Crystal, Symmetry, Case, Theory, Result, lab value
HfO6SiSr2, #225, -, HSE, calculated band gap 5.93 eV, -
monoclinic lithium metatitanate, -, "+2% biaxial strain in the (100) plane, other dimensions held", rigid-ion Morse (force field), strain energy E_s 5.712 meV atom⁻¹; average in-plane stress (σ_xx + σ_yy)/2 (tensile > 0) 4.740 GPa, -
K2Be2AsSb, P-6m2, -, SCAN, harmonic mean of the directional hole effective masses 0.313 m0, -
PtS4Sn, #74, +3% shear strain between [100] and [010], PET-OMAD-S (machine-learned potential), strain energy E_s 1.255 meV atom⁻¹; shear stress σ_s 0.595 GPa, -
MgZnO2, R3m, -4.5% biaxial strain in the (0001) plane, PET-MAD-S 1.6+D3(BJ) (machine-learned potential), strain energy E_s 40.35 meV atom⁻¹; average in-plane stress (σ_xx + σ_yy)/2 (tensile > 0) -12.84 GPa, -
cubic cadmium peroxide, #205, -, GGA-PBEsol, mass per unit volume 6.390 g/cm3; average nearest-neighbour interatomic distance 1.761 angstrom; a-axis lattice constant 5.315 angstrom; average first-shell bond length around the O site 1.487 angstrom, a = 5.313 Å (cubic)
LiSiH3O3, Pna21, -, r2SCAN+D3(BJ), electron effective mass m* 1.13 m0, -
FeHO2, #31, +1.6% biaxial strain in the (001) plane, GGA-PBEsol, mean density of states in a window of roughly ±0.2 eV centred on E_F 0.486 states/eV per atom; near-E_F spin polarization -99.42 %; largest on-site spin moment 0.912 μ_B; strain energy E_s 3.970 meV atom⁻¹; average in-plane stress (σ_xx + σ_yy)/2 (tensile > 0) 5.942 GPa, "unstrained FeHO2 (Pnma): ordered moment = 3.8 μB (powder, for Fe, quoted from Bocquet and Kennedy)"
GeHf2N4, #160, -, DFT-LDA, formation energy from the elements -1.27 eV atom⁻¹, -
Cu2NiSn, #187, on the lattice of AgCu2Sn, rSCAN, mean density of states in a window of roughly ±0.2 eV centred on E_F 0.643 states/eV per atom; mean magnitude of the group velocity on the Fermi surface 5.336 10⁵ m/s, -
C3Hf2N2NbZr2, #44, -3% biaxial strain in the (100) plane, r²SCAN, atomic volume 11.6 Å^3/atom, -
marcasite iron ditelluride, #58, -, r²SCAN, mass per unit volume 8.144 g/cm3; average nearest-neighbour interatomic distance 2.552 angstrom; a-axis lattice constant 5.242 angstrom; b-axis lattice constant 6.241 angstrom; lattice parameter c 3.877 angstrom; Te-site bond length averaged over the 4 nearest neighbours 2.648 angstrom, "density = 8.094 g/cm³ (frohbergite, X-ray), a = 5.29, b = 6.27, c = 3.86 Å (on the paper's own axes)"